Gd2Sn2O7 (C2/m) | rigid-ion Morse (force field) (remark: without LO-TO splitting) | highest phonon wavenumber at q = 0 (without LO–TO splitting) 875 cm⁻¹; vs lab value: Gd2Sn2O7 (Fd-3m): highest zone-centre phonon 741 cm⁻¹ (Raman)
hexagonal Ga2Pu (P6/mmm, no. 191) | DFT-HSE06 (remark: doubtful: it relaxed to a cell whose proportions differ from the given one's by over 8%) | average volume per atom 21 Å³ per atom
tetragonal Bi4SrO6Br2 (I4/mmm, no. 139) | DFT-r2SCAN | average DOS within approximately ±0.4 eV of the Fermi level 0.138 states/eV per atom
orthorhombic BaCs2ClI3 (Immm, no. 71) | r²SCAN0 | computed bandgap energy 5.7 eV